Simulation summary

Crystal  Symmetry  System  lab value  Theory  Remark  Result
GaAl3N3Sb  No. 8  -  -  r²SCAN+SOC  -  density of states within about 0.2 eV of the Fermi level 0.264 states/eV per atom
Mn2Co3Ga  No. 164  -  -  PBEsol  -  spin polarisation near the Fermi level 70.39 %; largest spin moment on one atom 2.653 μB
BaPbTi2O6  No. 8  -  -  MACE-MPA-0 (machine-learned potential)  -  volume 13.3 Å³ per atom
WC-type niobium nitride  -  +4.5% shear strain between [11-20] and [1-100]  -  HSE06  -  density of states within about 0.2 eV of the Fermi level 0.029 states/eV per atom
ScZn5  No. 191  -  -  r2SCAN  doubtful: it includes the strain energy of another functional's geometry  energy of formation -0.25 eV per atom
NiV2S4  C2/m  -  -  PBEsol  -  elastic Debye temperature 518.1 K
Fe3Co  No. 65  -  -  LDA  doubtful: it includes the strain energy of another functional's geometry  energy of formation 0.04 eV per atom
MgMnCoPt  No. 216  -  -  r2SCAN  -  density of states within about 0.2 eV of the Fermi level 0.788 states/eV per atom; mean Fermi velocity 2.841 10⁵ m/s; spin polarisation near the Fermi level -56.44 %; shear modulus (Hill average) 57.02 GPa; Young's modulus (Hill average) 146.3 GPa; elastic constant C11 150.9 GPa
Sc4FeZn3  No. 123  -  -  r2SCAN  -  density of states within about 0.2 eV of the Fermi level 0.643 states/eV per atom; shear modulus (Hill average) 52.60 GPa; Young's modulus (Hill average) 132.2 GPa; elastic constant C11 150.9 GPa; elastic constant C12 53.75 GPa; elastic constant C13 71.00 GPa
CuFe2Si  No. 225  -  -  LDA  -  energy of formation -0.22 eV per atom
V3Se  I-42m  -  -  HISS  -  calculated band gap 0.00 eV
Ti2SnS3Se3  P3m1  -1.5% uniaxial strain along [1-100]  -  LAK  doubtful: differences from other cells or methods may come from unequal k-meshes, smearings or other settings  density of states within about 0.2 eV of the Fermi level 0.121 states/eV per atom
CaPd4O8  No. 166  +1.5% biaxial strain in the (0001) plane  -  BEEF-vdW  -  volume 14.9 Å³ per atom
D022 VPt3  -  +2.4% biaxial strain in the (001) plane  unstrained VPt3 (I4/mmm): saturation moment per atom = 0.025 μB (4.2 K, high-field magnetization to 150 kOe)  optB88-vdW  -  net moment 0.10 μB per atom
Mn3AuN  No. 115  +1.5% biaxial strain in the (110) plane  -  MACE-MPA-0 (machine-learned potential)  doubtful  volume 12.8 Å³ per atom
potassium oxopentachloromolybdate(V) (K2MoOCl5)  No. 107  -3% uniaxial strain along [100]  -  HSE06  -  largest spin moment on one atom 0.901 μB
Ni3Ag6Sn2Bi  No. 156  -  -  PBEsol  -  energy of formation 0.06 eV per atom
Ag7Cu  C2/m  -  -  PBEsol  -  bulk modulus 123 GPa
sodium (Na)  No. 229  -  bulk modulus = 6.4 GPa (298 K, isothermal)  LDA  -  bulk modulus 10 GPa
Ta2VPd9  No. 123  -  -  PBEsol  -  calculated band gap 0.00 eV
Ba3Al2Ge2  Immm  -  -  HISS  -  density of states within about 0.2 eV of the Fermi level 0.276 states/eV per atom; shear modulus (Hill average) 25.16 GPa; Young's modulus (Hill average) 61.66 GPa; Poisson's ratio (Hill average) 0.225; longitudinal speed of sound in a polycrystal 3.952 km/s; transverse speed of sound in a polycrystal 2.353 km/s
MgVGaO4  No. 74  -  -  BEEF-vdW  -  net moment 0.29 μB per atom
In4GaScAs6  No. 25  -  -  vdW-DF  -  hole mass (harmonic mean over directions) 0.247 m_e
Hf4S6SeTe  P3m1  -  -  HSE06  -  density of states within about 0.4 eV of the Fermi level 0.159 states/eV per atom
calcium scandate (CaSc2O4)  No. 62  -  -  r2SCAN  -  longest distance from Ca to its first shell of neighbours 2.650 Å
TiNiSi2  Pmn21  -  -  SevenNet-0 (machine-learned potential)  -  volume 13.0 Å³ per atom
HfZrTi2Te8  No. 10  -  -  HSE06+D3(BJ)  -  density of states within about 0.4 eV of the Fermi level 0.250 states/eV per atom
CdMnSSe  No. 25  spins alternating (110) planes  -  PBEsol  -  net moment 0.00 μB per atom
PbGe2Si5  Pmm2  +2.4% uniaxial strain along [001]  -  r2SCAN  -  energy relative to the unstrained cell 4.096 meV/atom; uniaxial stress, positive in tension 2.453 GPa
Co2CuAl3  No. 123  +0.75% biaxial strain in the (100) plane  -  BEEF-vdW  -  volume 12.3 Å³ per atom
MnBiO3  No. 221  -  -  r²SCAN+rVV10  -  energy of formation -1.62 eV per atom
Tl2TeCl4Br2  No. 139  -  -  PBEsol  without LO-TO splitting  top optical phonon 283 cm⁻¹